Calculated properties

Calculations on chalcopyrite copper indium telluride (uniaxial strain ∥ [001]: -2.25%) with MS-PBEl yield a calculated energy band gap of 0.2 eV. Measurements on unstrained CuInTe2 (I-42d) find a band gap of 0.95 eV.
Calculations on C38H22 (space group No. 14) (at 2 GPa) with optB88-vdW yield a calculated E_g (direct) of 1.396 eV.
With r²SCAN, we obtain for SrSnS3 (space group No. 221) an electronic density of states near the Fermi level (within about 0.2 eV) of 0.395 states/eV per atom, a Voigt–Reuss–Hill shear modulus of 32.48 GPa, a Young's modulus E in the Hill approximation of 83.08 GPa, a stiffness matrix element C11 of 124.1 GPa, a stiffness matrix element C12 of 31.94 GPa and a stiffness matrix element C44 of 25.62 GPa.
With HSE, we obtain for Zr3TiSe8 (space group No. 65) a calculated energy band gap of 0.5 eV.
With HSE06+D3(BJ), we obtain for C10H4Br2N4S4 (space group No. 14) (at 2 GPa) a calculated E_g (direct) of 1.901 eV.
Calculations on Cd2Al3GaSe8 (space group No. 5) with M06-2X yield a calculated E_g (direct) of 5.401 eV.
With M11, we obtain for Bi2Si3O9 (space group P63/m) (+2.4% uniaxial strain along [1-100]) a calculated energy band gap of 10.7 eV.
With LDA, we obtain for Pd5Pt (space group No. 189) an electronic density of states near the Fermi level (within about 0.2 eV) of 2.212 states/eV per atom.
Calculations on Cr2CoGe (space group No. 216) with LDA (remark: doubtful) yield a V/N of 11 Å3/atom.
With HSE06+D3, we obtain for AuCl3 (space group P21/c) (-1.5% uniaxial strain along [100]) a calculated energy band gap of 2.6 eV.
Calculations on Hg6S2Se3Te (space group Pm) with Stillinger-Weber (force field) yield a Voigt–Reuss–Hill shear modulus of 18.96 GPa, a Young's modulus E in the Hill approximation of 50.94 GPa, a Hill-averaged Poisson ratio of 0.344, a polycrystalline longitudinal sound velocity of 3.135 km/s, a transverse sound velocity v_t of the polycrystalline aggregate of 1.531 km/s and a Debye temperature from elastic wave velocities of 168.8 K.
With PET-MAD-S 1.6 (machine-learned potential), we obtain for HgMg4S3Se2 (space group No. 44) a lowest zone-centre optic mode frequency (negative when imaginary) of 32.92 cm^-1.
Calculations on MgHf2O5 (space group No. 63) with GGA-PBEsol yield a conduction-band effective mass of 0.48 m_e.
Calculations on Hg2Zn3S5 (space group R3m) (-1% uniaxial strain along [1-100]) with r²SCAN yield a calculated E_g (direct) of 0.915 eV.
Calculations on CaLa2O4 (space group No. 227) with r²SCAN yield a V/N of 19 Å3/atom.
With PET-MAD-S 1.6 (machine-learned potential), we obtain for V2Nb2C3 (space group No. 12) a heat of formation of -0.6 eV per atom.
With BLYP, we obtain for Sc2MnIr2NiAl2 (space group No. 115) (remark: doubtful: it includes the strain energy of another functional's geometry) a heat of formation of -0.8 eV per atom.
With r²SCAN, we obtain for CoFe3Ni4 (space group No. 123) a total magnetic moment per atom of 1.7 μB/atom.
Calculations on NbMoCu2Al4 (space group No. 5) with MACE-MPA-0 (machine-learned potential) yield a heat of formation of -0.2 eV per atom.
With SevenNet-0 (machine-learned potential), we obtain for MoMn3Pd12 (space group No. 123) a heat of formation of -0.2 eV per atom.
With SCAN, we obtain for rock-salt SrS (space group Fm-3m) a conduction-band effective mass of 0.42 m_e.
Calculations on silver tricyanomethanide (space group No. 46) with HSE06+D3(BJ) yield a calculated energy band gap of 4.7 eV.
Calculations on Sr2Ca4SeTe5 (space group C2/m) (+2% uniaxial strain along [010], other dimensions held) with HSE yield a calculated energy band gap of 2.4 eV.
With GGA-PBEsol, we obtain for Ti5C6 (space group No. 65) a heat of formation of -0.3 eV per atom.